LiI (Fm-3m), (110) surface, 17.0 Å film; PBE; IP: 5.9 eV [measured: LiI (Fm-3m): ionisation energy 7.3 eV (photoemission threshold)]
α-SnO (#129), ultrathin sheet, thickness of 3 layers; PBEsol+D3(BJ); IP: 4.2 eV [measured: SnO (P4/nmm): ionisation energy 4.65 eV (film, p-type, measured in air, photoelectron spectroscopy in air)]
CdTeMoO6 (#113), ultrathin sheet, number of layers: 1; PBE; IP: 8.0 eV
wurtzite ZnO (P63mc), (10-10) surface, 8.5 Å film; PBE; IP: 5.8 eV [measured: ionisation energy 7.82 eV ((10-10) face)]
ordered Sn0.5Ge0.5O2 (#65), (010)-oriented surface, 6.6 Å thick layer; PBE+D3(BJ); IP: 7.7 eV
Ag4WO4 (#139), (110)-oriented surface, 9.9 Å thick layer; revTPSS; IP: 4.7 eV
c-BN, (110)-oriented surface, 12.7 Å thick layer; WC; IP: 6.6 eV
zinc-blende Si0.5Ge0.5, (110)-oriented surface, 3.9 Å slab, dangling bonds saturated with H; PBE; IP: 5.0 eV
ordered ZrSe0.25S1.75, ultrathin sheet; PBEsol; IP: 6.3 eV
PbSb2O6-type CaSb2O6 (P-31m), (11-20) surface, 10.5 Å film; revTPSS; IP: 7.2 eV
4H-SiC, (10-10)-oriented surface, 8.0 Å slab, dangling bonds saturated with H; r2SCAN; IP: 5.2 eV
ordered GeTe0.5Se0.5, ultrathin sheet; HSE06; IP: 4.6 eV
Cs2HgO2 (#139), (110)-oriented surface, 6.4 Å thick layer; LDA; IP: 3.7 eV
Bi3SbSe2Te4 (Cm), (010) surface, 4.3 Å film; PBE; IP: 4.4 eV
Mg2CdZn2S5 (#160), (11-20)-oriented surface, 5.9 Å thick layer; PBEsol; IP: 6.1 eV
YScInN3 (#156), (11-20)-oriented surface, 5.0 Å thick layer; PBE; IP: 3.6 eV